Calculated properties

| compound | space group | case | method | remark | result | experiment |
|---|---|---|---|---|---|---|
| Ca$_{2}$Ag$_{7}$ | #63 | (001) slab, 21.4 Å thick film | PET-OMat-S (machine-learned potential) | - | γ$_{surf}$ 0.69 J/m² | - |
| CrFeSeTe | #156 | (11$\bar{2}$0) slab, 7.7 Å thick film | MACE-MPA-0 (machine-learned potential) | - | γ$_{surf}$ 0.41 J/m² | - |
| ordered W$_{0.5}$Mo$_{0.5}$Se$_{2}$ | #187 | - | PBE+D3(BJ) | - | elastic stiffness coefficient c$_{44}$ 23.39 GPa; polycrystalline Poisson's ratio ν (Hill average) 0.195 | - |
| SnSi$_{2}$Ge$_{3}$ | #44 | (010) slab, H-terminated 12.1 Å slab | DFT-LDA | doubtful: it includes the strain energy of another functional's geometry | excess energy per unit surface area vs. the bulk and free H$_{2}$ molecules 0.093 J/m² | - |
| rutile ZnF$_{2}$ | #136 | (110) slab, 13.3 Å thick film | HSE06@PBE | - | valence band maximum below the vacuum level 10.25 eV | - |
| ordered W$_{0.5}$Mo$_{0.5}$N | #64 | V$_\text{Mo}^{×}$, 32-atom simulation cell | GGA-PBE | - | density of electronic states g(E) within roughly 0.4 eV on either side of the Fermi level 0.397 states/eV per atom | - |
| BiSb$_{3}$Te$_{6}$ | - | Cl$_\text{Te}$ (site 2 of 6) in a sheet, sublattice concentration 1/12 | HSEsol | doubtful | net spin magnetisation per cell 0.000 μB; largest local magnetic moment (spin contribution) 0.000 μB | - |
| Sc2YN3 | P-3m1 | (10-10) surface, 5.6 Å film | GGA-PBEsol | - | electron work function 3.74 eV | - |
| Ta$_{4}$VC$_{5}$ | #71 | (010) slab, 6.6 Å thick film | GGA-PBEsol | - | γ$_{surf}$ 1.73 J/m² | - |
| AlBN2 | Pmc21 | (010) surface, 15.1 Å film | GGA-PBE | - | γ$_{surf}$ 2.72 J/m² | - |
| chalcopyrite CuGaSe$_{2}$ | - | - | PET-MAD-S 1.6+D3(BJ) (machine-learned potential) | - | E$_{f}$ -0.56 eV atom⁻¹ | formation enthalpy = -316.6 kJ/mol |
| GeSb$_{2}$Te$_{4}$ | - | Sb$_\text{Ge}^{×}$ in a sheet, 28-atom simulation cell | GGA-PBE | - | distance between the outermost atomic planes 11.25 Å; mean outward displacement of first-shell atoms from the defect site 0.154 Å; largest atomic shift in the host crystal 0.154 Å | - |
| ScGe2SbSe5 | P3m1 | sheet, 1 layer | rev-vdW-DF2 | doubtful | directionally averaged hole effective mass (harmonic mean) 0.305 m0 | - |
| HfNbN$_{2}$ | #187 | - | GGA-PBE | - | a-axis length 3.049 Å; cell length c 5.551 Å; density 11.12 g cm⁻³; mean NN distance 2.231 Å; closest atom–atom distance 2.219 Å | - |
| Cu2Cd Laves phase | P63/mmc | Ag substituting for Cd, 8.33% Ag | GGA-PBE | - | density of electronic states g(E) within roughly 0.4 eV on either side of the Fermi level 0.352 states/eV per atom | - |
| Pt$_{3}$S$_{2}$Se$_{4}$ | #12 | S$_\text{i}^{×}$, 27-atom simulation cell | optB88-vdW | - | density of electronic states g(E) within roughly 0.4 eV on either side of the Fermi level 0.260 states/eV per atom | - |
| karrooite (MgTi$_{2}$O$_{5}$) | #63 | (001) slab, 10.1 Å thick film | rigid-ion Morse (force field) | - | γ$_{surf}$ 1.41 J/m² | - |
| rocksalt InP | - | (001) slab, 8.3 Å thick film | MACE-MPA-0 (machine-learned potential) | - | γ$_{surf}$ 0.29 J/m² | InP (F-43m): surface energy = 0.86 J/m² (single crystal, (110) face, indentation bend fracture) |
| wurtzite CdTe | - | (10$\bar{1}$0) slab, 11.9 Å thick film | HSE06@PBE | - | EA 3.70 eV | CdTe (F-43m): electron affinity = 4.28 eV (p-type) |
| ordered PtS$_{0.5}$Se$_{1.5}$ | #6 | V$_\text{Se}^{×}$ (site 3 of 3), 24-atom simulation cell | PBE+D3(BJ) | doubtful: the average over energy may be far from the value at the Fermi level itself, and can even change the other way | density of electronic states g(E) within roughly 0.4 eV on either side of the Fermi level 0.299 states/eV per atom | - |
| orthorhombic tridymite (SiO$_{2}$) | #20 | (110) slab, 13.2 Å thick film | HSE | - | calculated minimum direct band gap 3.185 eV | bulk SiO2 (P42/mnm): optical gap = 8.75 eV (single crystal, 290 K, optical absorption threshold) |
| IrAsI | P3m1 | sheet, 3 layers | PBE+D3(BJ) | - | cleaving energy 0.83 J/m² | - |
| rokühnite (H$_{4}$FeO$_{2}$Cl$_{2}$) | - | V$_\text{Fe}^{×}$, 36-atom simulation cell | GGA-PBE | - | largest atomic shift in the host crystal 0.650 Å | - |
| Hf$_{2}$ZrS$_{3}$Se$_{3}$ | - | V$_\text{S}^{×}$ (next to 2 Hf and 1 Zr) in a sheet, 27-atom simulation cell | WC | doubtful | electron work function 4.89 eV | - |
| ordered Hf$_{0.5}$Zr$_{0.5}$O$_{2}$ | #88 | V$_\text{Hf}^{×}$, supercell size: 24 atoms, reference: pure elements | r²SCAN+rVV10 | - | formation energy 17.35 eV | - |
| ordered Si$_{1.5}$Ge$_{0.5}$CO$_{2}$ | #5 | - | PBE+D3(BJ) | - | density 3.668 g cm⁻³; mean NN distance 1.729 Å; a-axis length 4.232 Å; b 12.38 Å; cell length c 4.232 Å; interaxial angle β in the conventional cell 90.21 degrees | - |
| TlBiSeTe | #160 | - | PET-OMAD-S (machine-learned potential) | - | mean atomic volume 31.1 Å³ per atom | - |
| LaAu | #63 | (010) slab, 17.0 Å thick film | r²SCAN | - | calculated band-gap energy 0.00 eV | - |
| ZnS | - | (10$\bar{1}$0) surface slab, approximately 10 Å thick, with Te on the outermost S sites | PBEsol+U | - | valence band maximum below the vacuum level 4.48 eV | - |
| MoP | P-6m2 | (11-20) surface, 9.7 Å film | GGA-PBE | - | mean NN distance 2.426 Å; z$_{max}$ − z$_{min}$ of the slab's atomic positions 8.396 Å; closest atom–atom distance 2.376 Å | - |
| Al3AsSb2 | P3m1 | Si substituting for Sb (site 4 of 4), 6.25% Si | HSE | doubtful | net spin magnetisation per cell 0.000 μB; largest local magnetic moment (spin contribution) 0.000 μB | - |
| Ba$_{2}$SnPbZr$_{4}$O$_{12}$ | #38 | - | r²SCAN | doubtful | directionally averaged hole effective mass (harmonic mean) 1.201 m0 | - |